Computed values

When AlNPSb in #156 is calculated with DFT-LDA, the mean atomic volume is 18.3 Å3/atom.
We ran optB86b-vdW on O2Sn in #180 and found that its mean atomic volume is 22.7 Å3/atom. As measured, O2Sn (P42/mnm) has a volume of 11.92 Å³/atom (diffraction).
When CrO3 in #40 (uniaxial [100] strain of +2%) is calculated with PBE+D3(BJ), the mean atomic volume is 14.7 Å3/atom. When unstrained CrO3 (Ama2) is measured, the volume is 14.71 Å³/atom (diffraction).
We ran EAM (force field) on Ag3Pt in #58 and found that its mean atomic volume is 16.0 Å3/atom.
When bcc Fe in #229 (under an applied pressure of 4 GPa) is calculated with EAM (force field), the mean atomic volume is 11.5 Å3/atom. Experiment gives Fe (Im-3m) at ambient pressure a volume of 11.64 Å³/atom (10 K, diffraction).
We ran GGA-PBEsol on Al3As2Sb in #44 (uniaxial [010] strain of -1%) and found that its mean atomic volume is 24.8 Å3/atom.
We ran PET-OMat-S (machine-learned potential) on GaLi2Ni3 in #166 and found that its mean atomic volume is 13.1 Å3/atom.
We ran PET-OMat-S (machine-learned potential) on IrPdSi4Ti2 in #6 (uniaxial [010] strain of -1.5%) and found that its mean atomic volume is 14.7 Å3/atom.
When AlB3N4 in #215 is calculated with GFN1-xTB (tight binding), the mean atomic volume is 7.2 Å3/atom.
We ran GGA-PBEsol on Mg3O4Zn in #123 (uniaxial [001] strain of -4.5%) and found that its mean atomic volume is 9.3 Å3/atom.
We ran optB88-vdW on fergusonite LaNbO4 in C2/c (-1.5% biaxial strain in the (001) plane) and found that its mean atomic volume is 13.9 Å3/atom. Experiment gives unstrained LaNbO4 (C2/c) a volume of 13.85 Å³/atom (diffraction).
When HfSi4TaV2 in #47 (under an applied pressure of 4 GPa) is calculated with PET-OMat-S (machine-learned potential), the mean atomic volume is 14.5 Å3/atom.
We ran MACE-MPA-0+D3(BJ) (machine-learned potential) on GeO7SiY2 in #8 and found that its mean atomic volume is 13.7 Å3/atom.
When Cl3CuIn2 in #164 is calculated with GGA-PBEsol, the mean atomic volume is 22.5 Å3/atom.
When rhombohedral KNbO3 (R3c before relaxation) is calculated with r²SCAN+D3(BJ)-ATM, the mean atomic volume is 12.9 Å3/atom. Experiment gives KNbO3 (P4mm) a volume of 12.98 Å³/atom (diffraction).
We ran r²SCAN on TaN in P63mc and found that its mean atomic volume is 12.9 Å3/atom. In the lab, TaN (P6/mmm) shows a volume of 11.28 Å³/atom (diffraction).